Calculated properties

DFT-r2SCAN run on CdTiO3 (Pmc21) (remark: without LO-TO splitting) finished: ω_max(Γ) = 784 1/cm; vs observed: CdTiO3 (R-3): highest zone-centre phonon = 694 cm⁻¹ (powder, Raman spectroscopy)
r²SCAN+rVV10 run on molybdenum sulfide selenide (P-3m1), at T = 300 K finished: median velocity of phonons carrying heat along the best-conducting direction = 2.9 km/s, median τ of heat-carrying phonons along the κ_max direction = 30 ps
HSE06 + SOC run on BiGaO2S (P4mm), positive charge carriers (holes) finished: thermopower S with 1e+18 carriers/cm³ at 600 K = 733 μV/K, thermopower S with 1e+19 carriers/cm³ at 600 K = 536 μV/K, thermopower S with 1e+20 carriers/cm³ at 600 K = 346 μV/K, thermopower S with 1e+21 carriers/cm³ at 600 K = 188 μV/K
r²SCAN + SOC run on Bi2Ge3S6 (C2/m) (remark: The undoped crystal's own electrons and holes change the coefficient by 10 μV/K or more up to 10¹⁸ per cm³ at 300 K, up to 10¹⁹ at 600 K and up to 10²⁰ at 900 K, and the second set's often at heavier doping and lower temperature too. Those values, of which some even have their sign reversed, hang on the gap, and on giving electrons and holes the same relaxation time. r2SCAN usually makes a gap too narrow. HSE06 gives these bands a gap of 0.38 eV) finished: intrinsic carrier conc. (T = 300 K) = 2.9e+17 per cm³, intrinsic carrier conc. (T = 600 K) = 5.7e+18 per cm³, intrinsic carrier conc. (T = 900 K) = 2.5e+19 per cm³
DFT-HSE06 run on beta-nickel pyrophosphate finished: electronic contribution to the dielectric constant = 3.10, RI = 1.76, linear birefringence = 0.026, reflectance R (hν < Eg) = 0.076, high-frequency polarizability α∞ = 11.4 Å³ per formula unit
DFT-r2SCAN run on Na3Y3(BO3)4 (P63mc) finished: rms displacement of Na along c at 298 K = 0.159 Å, √⟨u_⊥c²⟩ of Na at 298 K = 0.104 Å, rms displacement of Y along c at 298 K = 0.072 Å, √⟨u_⊥c²⟩ of Y at 298 K = 0.074 Å, rms displacement of B along c at 298 K = 0.086 Å, √⟨u_⊥c²⟩ of B at 298 K = 0.080 Å
r²SCAN + SOC run on BaAgAlF6 (P312), positive charge carriers (holes) (remark: The holes are so heavy that they may hop rather than move in bands, which the calculation assumes) finished: thermopower S with 1e+18 carriers/cm³ at 600 K = 858 μV/K, thermopower S with 1e+19 carriers/cm³ at 600 K = 659 μV/K, thermopower S with 1e+20 carriers/cm³ at 600 K = 460 μV/K, thermopower S with 1e+21 carriers/cm³ at 600 K = 261 μV/K
DFT-r2SCAN run on Li2PdH2 (I4/mmm) finished: single-axis rms displacement u_rms (Li, 298 K) = 0.125 Å, single-axis rms displacement u_rms (Pd, 298 K) = 0.092 Å, single-axis rms displacement u_rms (H, 298 K) = 0.176 Å
r²SCAN + SOC run on Ag2AuPS4 (Fmm2), positive charge carriers (holes) finished: thermopower S with 1e+18 carriers/cm³ at 600 K = 648 μV/K, thermopower S with 1e+19 carriers/cm³ at 600 K = 451 μV/K, thermopower S with 1e+20 carriers/cm³ at 600 K = 264 μV/K, thermopower S with 1e+21 carriers/cm³ at 600 K = 126 μV/K
DFT-r2SCAN run on K2SbB3O8 (P21/c), at 600 K finished: κL,a = 1.1 W/m·K, lattice thermal conductivity κl in the b direction = 0.86 W/m·K, κ_lat (c axis) = 0.76 W/m·K
DFT-r2SCAN run on stannite Cu2HgGeS4 finished: S rms vibrational amplitude per axis at 0 K = 5.0 pm, S rms vibrational amplitude per axis at 300 K = 9.9 pm, Cu rms vibrational amplitude per axis at 0 K = 5.4 pm, Cu rms vibrational amplitude per axis at 300 K = 13.0 pm, Ge rms vibrational amplitude per axis at 0 K = 4.1 pm, Ge rms vibrational amplitude per axis at 300 K = 8.8 pm
r²SCAN + SOC run on Ba4Nb2O9 (P-3m1), electrons finished: thermopower S with 1e+18 carriers/cm³ at 900 K = -770 μV/K, thermopower S with 1e+19 carriers/cm³ at 900 K = -571 μV/K, thermopower S with 1e+20 carriers/cm³ at 900 K = -373 μV/K, thermopower S with 1e+21 carriers/cm³ at 900 K = -176 μV/K
DFT-r2SCAN run on MAX-phase V2GaC, at T = 600 K (remark: metallic, and in good metals electrons carry most of the heat; by r2SCAN, their part is 34 W/(m K) at 300 K; the lattice part leaves out scattering by electrons, so may be too high) finished: κL,a = 12 W/m·K, lattice thermal conductivity κl in the b direction = 12 W/m·K, κ_lat (c axis) = 6.5 W/m·K
r²SCAN + SOC run on BaAl2Si2O8 (P-3), electrons finished: thermopower S with 1e+18 carriers/cm³ at 900 K = -547 μV/K, thermopower S with 1e+19 carriers/cm³ at 900 K = -350 μV/K, thermopower S with 1e+20 carriers/cm³ at 900 K = -166 μV/K
r²SCAN+U and HSE06 run on InCrMo2O8 (P-3m1) finished: wavenumber of the most intense infrared band = 808 1/cm, highest infrared intensity among the vibrational modes = 7901 km/mol, sum of IR intensities = 11780 km/mol, max. polar LO freq. = 970 1/cm
r²SCAN + SOC run on K2UGeO6 (P42/m), CB electrons (remark: The electrons are so heavy that they may hop rather than move in bands, which the calculation assumes) finished: thermopower S with 1e+18 carriers/cm³ at 600 K = -808 μV/K, thermopower S with 1e+19 carriers/cm³ at 600 K = -610 μV/K, thermopower S with 1e+20 carriers/cm³ at 600 K = -411 μV/K, thermopower S with 1e+21 carriers/cm³ at 600 K = -207 μV/K
DFT-r2SCAN run on LiSmP4O12 (C2/c) finished: lattice vibrational free energy at 50 K = 98 meV/atom, lattice vibrational free energy at 100 K = 97 meV/atom, lattice vibrational free energy at 200 K = 90 meV/atom, lattice vibrational free energy at 298 K = 77 meV/atom, lattice vibrational free energy at 600 K = 7 meV/atom, lattice vibrational free energy at 1000 K = -136 meV/atom
DFT-r2SCAN run on Mg3Nb6O11 (P-3m1) (remark: without LO-TO splitting) finished: ω_max(Γ) = 709 1/cm
HSE06 + SOC run on triclinic bismuth niobate, CB electrons finished: thermopower S with 1e+18 carriers/cm³ at 600 K = -762 μV/K, thermopower S with 1e+19 carriers/cm³ at 600 K = -564 μV/K, thermopower S with 1e+20 carriers/cm³ at 600 K = -366 μV/K, thermopower S with 1e+21 carriers/cm³ at 600 K = -168 μV/K
DFT-r2SCAN run on BaSi2O5 (Pnma) finished: max. polar LO freq. = 1137 1/cm
r²SCAN and r²SCAN+rVV10 run on MoTeS (R3m) (remark: signs depend on the cell's orientation) finished: r33 Pockels coefficient = -7.41 pm/V, r13 Pockels coefficient = -0.18 pm/V, r51 Pockels coefficient = -0.10 pm/V, r22 Pockels coefficient = 0.04 pm/V
r²SCAN + SOC run on Cs2KBiF6 (Fm-3m), holes finished: thermopower S with 1e+18 carriers/cm³ at 900 K = 788 μV/K, thermopower S with 1e+19 carriers/cm³ at 900 K = 590 μV/K, thermopower S with 1e+20 carriers/cm³ at 900 K = 391 μV/K, thermopower S with 1e+21 carriers/cm³ at 900 K = 186 μV/K
HSE06 + SOC run on CuNbO3 (P21/c) finished: intrinsic thermopower at 900 K = -738 μV/K
DFT-r2SCAN run on SrCa5S6 (C2/m) finished: single-axis rms displacement u_rms (Sr, 298 K) = 0.086 Å, single-axis rms displacement u_rms (Ca, 298 K) = 0.091 Å, single-axis rms displacement u_rms (S, 298 K) = 0.088 Å